DFT results

optB86b-vdW predicts that W2C [P-31m] (-2.25% biaxial strain in the (0001) plane) has an electronic DOS in a window of about ±0.2 eV centered on the Fermi energy of 0.616 states/eV per atom, a strain energy of 19.52 meV/atom and a mean in-plane normal stress in the tension-positive convention of -10.28 GPa. TPSS predicts that RuIr [Pm-3m, No. 221] has an electronic DOS in a window of about ±0.2 eV centered on the Fermi energy of 1.465 states/eV per atom, a mean Fermi velocity ⟨vF⟩ of 4.224 10⁵ m/s, a spin polarization P close to the Fermi level of -9.01 % and a maximum local spin moment of 0.960 Bohr magnetons. SCAN gives ScV2N2Cl [P-6m2, No. 187] an electronic DOS in a window of about ±0.2 eV centered on the Fermi energy of 0.672 states/eV per atom. r2SCAN+rVV10 predicts that Ta2NbN3 [P-6, No. 174] (+1% biaxial strain parallel to (10-10), zero out-of-plane strain) (remark: doubtful) has an electronic DOS in a window of about ±0.2 eV centered on the Fermi energy of 0.095 states/eV per atom. r2SCAN predicts that TiVO4 [Imm2, No. 44] has an electronic DOS in a window of about ±0.2 eV centered on the Fermi energy of 0.191 states/eV per atom and a maximum local spin moment of 0.830 Bohr magnetons. LDA gives BaSrHfNbO6 [Pmmm, No. 47] an electronic DOS in a window of about ±0.2 eV centered on the Fermi energy of 0.269 states/eV per atom. PBEsol predicts that CoAuCu [P3m1] (at 7.5 GPa) has an electronic DOS in a window of about ±0.2 eV centered on the Fermi energy of 0.921 states/eV per atom and a maximum local spin moment of 1.654 Bohr magnetons. PBE predicts that ScTaGe4 [F222, No. 22] (ε_[100] = +0.8%, uniaxial) has an electronic DOS in a window of about ±0.2 eV centered on the Fermi energy of 0.353 states/eV per atom, a strain energy of 0.682 meV/atom and a uniaxial normal stress (compression negative) of 1.589 GPa. WC predicts that FeTe [Fm-3m, No. 225] (remark: not the ground state) has an electronic DOS in a window of about ±0.2 eV centered on the Fermi energy of 2.429 states/eV per atom, a mean Fermi velocity ⟨vF⟩ of 2.027 10⁵ m/s, a spin polarization P close to the Fermi level of -79.93 % and a maximum local spin moment of 2.494 Bohr magnetons. In the lab, FeTe (P4/nmm) shows an ordered moment of 2.3 μB (for Fe, approximate). PBEsol gives fcc Au an electronic DOS in a window of about ±0.2 eV centered on the Fermi energy of 0.283 states/eV per atom, a mean Fermi velocity ⟨vF⟩ of 13.39 10⁵ m/s, a shear modulus (VRH average) of 24.68 GPa, an E_Hill of 70.73 GPa, an elastic stiffness c11 of 194.9 GPa and an elastic stiffness c12 of 167.5 GPa. Experiment gives it a shear modulus of 27 GPa (fcc), a Young's modulus of 78 GPa (fcc), a C11 of 186 GPa (fcc, single crystal, 298 K) and a C12 of 169.7 GPa (single crystal, 0 K). PBEsol predicts that AuCuSn2 [Imm2, No. 44] (ε_[010] = -1%, uniaxial) has an electronic DOS in a window of about ±0.2 eV centered on the Fermi energy of 0.307 states/eV per atom, a strain energy of 0.965 meV/atom and a uniaxial normal stress (compression negative) of -1.432 GPa. LDA predicts that MoRu [P-6m2] (+2% uniaxial strain along [11-20]) has an electronic DOS in a window of about ±0.2 eV centered on the Fermi energy of 0.934 states/eV per atom and a mean Fermi velocity ⟨vF⟩ of 4.929 10⁵ m/s. PBE gives In2B2N3P [Pmm2, No. 25] (constrained to the Ga2B2N3P lattice) an electronic DOS in a window of about ±0.2 eV centered on the Fermi energy of 0.250 states/eV per atom. PBEsol gives TiCrS2 [P-3m1, No. 164] an electronic DOS in a window of about ±0.2 eV centered on the Fermi energy of 0.788 states/eV per atom, a mean Fermi velocity ⟨vF⟩ of 2.926 10⁵ m/s, a spin polarization P close to the Fermi level of -10.72 % and a maximum local spin moment of 3.069 Bohr magnetons. PBEsol gives Si2CGe [P3m1, No. 156] (under biaxial strain of +1.6% in the (11-20) plane) an electronic DOS in a window of about ±0.2 eV centered on the Fermi energy of 0.198 states/eV per atom. r2SCAN predicts that Ta2Nb2CN3 [I4/mmm, No. 139] (under 10 GPa) has an electronic DOS in a window of about ±0.2 eV centered on the Fermi energy of 0.431 states/eV per atom. PW91 predicts that InNiO3 [P63/mmc, No. 194] (remark: doubtful) has an electronic DOS in a window of about ±0.2 eV centered on the Fermi energy of 0.480 states/eV per atom. PBEsol gives a free-standing 2D crystal of NbS2 (in-plane strain: +3%, biaxial) an electronic DOS in a window of about ±0.2 eV centered on the Fermi energy of 0.924 states/eV per atom, a strain energy of 24.83 meV/atom and a mean normal membrane stress (tension positive) of 4.090 N/m. PBE gives ZrTa4C5 [C2/m] an electronic DOS in a window of about ±0.2 eV centered on the Fermi energy of 0.287 states/eV per atom. PBEsol gives LiCu2P2 [I4/mmm, No. 139] (ε_[001] = +1.2%, uniaxial) an electronic DOS in a window of about ±0.2 eV centered on the Fermi energy of 0.195 states/eV per atom. PBE+SOC gives RuSi2 [Fm-3m, No. 225] (constrained to the NiSi2 lattice) an electronic DOS in a window of about ±0.2 eV centered on the Fermi energy of 0.609 states/eV per atom and a mean Fermi velocity ⟨vF⟩ of 6.331 10⁵ m/s. r2SCAN+rVV10 predicts that Ba2TiRuO6 [P4/mmm, No. 123] (constrained to the Sr2TiRuO6 lattice) has an electronic DOS in a window of about ±0.2 eV centered on the Fermi energy of 0.140 states/eV per atom. PBE predicts that Ta2MoC3 [I4/mmm, No. 139] (under uniaxial strain of -3% in the [100] direction, other dimensions fixed) has an electronic DOS in a window of about ±0.2 eV centered on the Fermi energy of 0.374 states/eV per atom, a strain energy of 19.89 meV/atom and a uniaxial normal stress (compression negative) of -20.03 GPa. PBE predicts that AlB2-type ZrB2 [P6/mmm, No. 191] (under biaxial strain of -2.4% in the (0001) plane) has an electronic DOS in a window of about ±0.2 eV centered on the Fermi energy of 0.097 states/eV per atom, a strain energy of 21.84 meV/atom and a mean in-plane normal stress in the tension-positive convention of -14.35 GPa. PBE predicts that Ti2ScAlO6 [P4/mmm, No. 123] has an electronic DOS in a window of about ±0.2 eV centered on the Fermi energy of 0.582 states/eV per atom, a spin polarization P close to the Fermi level of 100 % and a maximum local spin moment of 1.081 Bohr magnetons. r2SCAN+rVV10 gives ordered Zr0.25Ti0.75Si [Pm, No. 6] (under biaxial strain of +1.5% in the (001) plane) an electronic DOS in a window of about ±0.2 eV centered on the Fermi energy of 0.273 states/eV per atom. PBE+D3(BJ) gives 1T-PtTe2 an electronic DOS in a window of about ±0.2 eV centered on the Fermi energy of 0.438 states/eV per atom. r2SCAN+rVV10 predicts that a sheet of HfPtS2Te2 (remark: doubtful) has an electronic DOS in a window of about ±0.2 eV centered on the Fermi energy of 0.265 states/eV per atom. PBEsol predicts that Hf2Zr2TiN5 [R-3m, No. 166] has an electronic DOS in a window of about ±0.2 eV centered on the Fermi energy of 0.363 states/eV per atom. r2SCAN predicts that ScTaInAs [Pmmn] has an electronic DOS in a window of about ±0.2 eV centered on the Fermi energy of 0.443 states/eV per atom. PBEsol predicts that IrCuAl2 [P4/mmm, No. 123] (under biaxial strain of -2% in the (100) plane) has an electronic DOS in a window of about ±0.2 eV centered on the Fermi energy of 0.312 states/eV per atom. PBEsol predicts that KScGa8 [C2/m, No. 12] (remark: doubtful) has an electronic DOS in a window of about ±0.2 eV centered on the Fermi energy of 0.296 states/eV per atom.